DFT results

Compound, Space group, Case, experimental value, Theory, Average volume per atom [Å^3/atom]
tetragonal iron iodide FeI4, I-42m, -, -, rVV10, 37.5
tetragonal AsS2, P42nm, -, -, r2SCAN+D3(BJ), 28.4
MgSc2SnO6, P-6m2, -, -, MACE-MPA-0 (machine-learned potential), 12.3
rhombohedral RbKSrCr2O8, R3m, +1.5% (0001) biaxial strain, -, r2SCAN, 15.8
CuCo5, Cmmm, +1.5% biaxial strain in the (100) plane, -, MEAM (force field), 11.4
Al3B3N3SbP2, P31m, +0.75% biaxial strain in the (0001) plane, -, PBEsol, 12.5
tetragonal ordered Cd0.5Zn0.5S, P4/mmm, -, -, PET-OMAD-S (machine-learned potential), 18.0
Ti4GaS8, F-43m, -, -, r2SCAN, 19.1
cubic intermetallic MgLa3Fe, Pm-3m, -, -, MACE-MPA-0 (machine-learned potential), 31.1
cubic CaSiO3 perovskite, Pm-3m, -1.5% biaxial strain in the (001) plane, unstrained CaSiO3 (P-1): volume 12.56 Å³/atom (diffraction), rigid-ion Morse (force field), 9.6
CuAuAgSn2, P3m1, -, -, AM05, 19.9
hexagonal strontium palladium arsenide SrPdAs, P-6m2, -, -, sX-LDA, 22.4
monoclinic vanadium silver gold sulfide V4AgAuS8, Cm, under 4.5 GPa, -, r2SCAN, 18.0
C3H7NO2Se, P212121, -, -, r2SCAN+D3(BJ), 9.6
monoclinic intermetallic ScCrW4, Cm, under 3 GPa, -, PET-OMAD-S (machine-learned potential), 15.3
tetragonal intermetallic TaFe6Ga, P4/mmm, -3% [001] uniaxial strain, -, PBEsol, 11.9